Computed values

KCr2F6 (I-4m2) was studied in r2SCAN+U, where its density equals 3.36 g/cm^3. Within DFT-PBE, strontium disilicide (SrSi2) (#164) is found to have an E_f of -0.36 eV atom⁻¹. Experimentally, SrSi2 (I41/amd) has a formation enthalpy of -120.9 kJ/mol (298 K, Knudsen effusion mass spectrometry and weight loss). Within r2SCAN+rVV10, rhenium tetrafluoride (ReF4) (#139) is found to have an E_f of -2.17 eV atom⁻¹. CaPbSiO5 (#2) was studied in DFT-r2SCAN, where its density equals 5.64 g/cm^3, its energy above the convex hull of competing phases equals 19 meV per atom and its cohesive energy per atom equals 5.36 eV atom⁻¹. iron monoantimonide (FeSb) (#62) (NM calculation) was studied in DFT-r2SCAN, where its density equals 8.89 g/cm^3, its cohesive energy per atom equals 3.22 eV atom⁻¹ and its total density of states (TDOS) at EF equals 1.408 per eV per atom. As measured, FeSb (hexagonal, P63/mmc) has a density of 8.05 g/cm³ (X-ray diffraction). Li2FeO2 (#166) was studied in DFT-r2SCAN, where its net spin moment equals 0.00 μ_B/atom. CsBiO2 (C2/c) was studied in r2SCAN+rVV10, where its shear modulus μ equals 14 GPa and its Young's modulus (Y) equals 35 GPa. Within r2SCAN+rVV10, germanium difluoride (GeF2) (#60) is found to have an average volume per atom of 15.3 Å3/atom. When GeF2 (P212121) is measured, the volume is 16.73 Å³/atom (diffraction). Within DFT-r2SCAN, TaWNi3Ir3 (#6) is found to have a density of 17.36 g/cm^3, a cohesive energy per atom of 6.77 eV atom⁻¹ and a total density of states (TDOS) at EF of 0.65 per eV per atom. Within DD-RSH-CAM with spin-orbit coupling, rubidium tin bromide (RbSnBr3) (#62) is found to have a calculated electronic band gap of 1.87 eV. Within DFT-r2SCAN, Li4MnCrN4 (#59) is found to have a density of 3.17 g/cm^3, an energy above the convex hull of competing phases of 24 meV per atom and a cohesive energy per atom of 3.95 eV atom⁻¹. Ba2HfOF6 (#63) was studied in DFT-r2SCAN, where its average volume per atom equals 15.2 Å3/atom.